DFT results

- Rh2ZnIn2 (space group P4/mbm): DFT-PBEsol bulk modulus 145 GPa
- (1 0 0) Nb5Bi surface (space group Cmmm), 6.9 Å film: DFT-PBEsol calculated band gap 0.00 eV
- HgZn4S3Te2 (space group Cm), neutral native Te interstitial (Te_{i}), 30-atom cell: hybrid DFT (HSE06) calculated widest gap near the Fermi level 1.637 eV, calculated gap between filled and empty levels 1.637 eV
- Ca2PdAu3Ga4 (space group C222): SOGGA density of states within about 0.4 eV of the Fermi level 0.412 states/eV per atom
- Ti3Pd4Al (space group Pmma), neutral Ti antisite on the Al site (Ti_{Al}), 32-atom cell: DFT (r2SCAN) density of states within about 0.4 eV of the Fermi level 0.790 states/eV per atom, spin polarisation near the Fermi level 22.75 %, net spin moment of the cell 11.22 μB, largest spin moment on one atom 1.005 μB
- L12 NbRu3: AM05 density of states within about 0.4 eV of the Fermi level 1.124 states/eV per atom
- LaTlSSe (space group R3m): rMS-RPBEl hole mass (harmonic mean over directions) 0.412 m_e
- cubic CaF2: DD-RSH-CAM calculated widest gap near the Fermi level 13.56 eV, calculated gap between filled and empty levels 13.56 eV [measured: band gap = 11.8 eV]
- (1 0 0) In5As4Sb surface (space group Imm2), 6.6 Å film: DFT-PBEsol electron affinity 4.53 eV
- SrMgO2 (space group P3_121): DFT (r2SCAN) mean electron effective mass 0.41 electron masses
- HfNb6MoN8 (space group Pmm2), Nb-site vanadium (site 3 of 6), 1 in 12: HISS density of states within about 0.4 eV of the Fermi level 0.130 states/eV per atom
- SrV2O6 (space group C2/m): PET-OMAD-S+D3(BJ) (machine-learned potential) volume 12.5 Å³ per atom [measured: SrV2O6 (Pnma): volume = 12.49 Å³/atom (diffraction)]